| compound | space group | case | theory | remark | computed E_g [eV] | observed |
|---|---|---|---|---|---|---|
| monoclinic Ge2Si3 | C2/m | - | HSE06@PBE | - | 1.05 | - |
| tetragonal SnPb2Se2Te | I4/mmm | - | DFT-r2SCAN | - | 0.00 | - |
| rhombohedral PbMgO3 | R3c | - | DFT-HSE06 | - | 2.06 | - |
| cubic NbTaK2O6 | Fm-3m | - | DFT-PBE | - | 1.79 | KTa0.5Nb0.5O3 (alloy): band gap 3.6 eV |
| Cu3Au-type MnPt3(111) | - | 6.8 Å film | WC | - | 0.00 | - |
| triclinic B2NAs | P1 | - | GFN1-xTB (tight binding) | - | 0.00 | - |
| trigonal Sn2CdTe3 | P-3m1 | - | WC | - | 0.00 | - |
| monoclinic Ge4Si | C2/m | - | HSE06@PBE | - | 0.78 | Ge0.8Si0.2 (alloy, Fd-3m): band gap 0.86 eV (single crystal) |
| orthorhombic SrCl2 (strontium dichloride) | Pnnm | (010)-oriented surface, 13.3 Å film | HSE06@PBE | - | 6.42 | bulk SrCl2 (Fm-3m): band gap 7.5 eV |
| TiZrTe2Se2 | - | nanosheet | HSE03 | doubtful: the step to a band edge, which was taken from another method's bands, may not hold here | 0.00 | - |
| GeSe2 | C2/c | - | HSE06@PBE | - | 1.87 | GeSe2 (amorphous, glass): optical gap 2.24 eV (approximate) |
| tetragonal SnSi2(100) | I-4m2 | 4.1 Å film, hydrogen-capped | GLLB-SC | - | 2.27 | - |
| rhombohedral BiSbTe3 | R3m | nanosheet, 2 layers | r²SCAN+D3(BJ) | - | 0.62 | - |
| orthorhombic strontium hafnium oxide(100) | Pnma | 11.6 Å film | r²SCAN+D3(BJ)-ATM | - | 4.24 | SrHfO3 (Pnma): band gap 6.1 eV (film, spectroscopic ellipsometry) |
| Ge2SSe | - | nanosheet | DFT-HSE06 | doubtful: the k-points may have missed a band edge, or a crossing of bands | 1.57 | - |
| rhombohedral AlInN2(10-10) | R-3m | 4.5 Å film | DFT-PBE | - | 0.00 | Al0.5In0.5N (alloy, wurtzite, P63mc): optical gap 2.56 eV (film, sputtered on sapphire, degenerate n-type 10^20-10^21 cm-3, Burstein-Moss shifted) |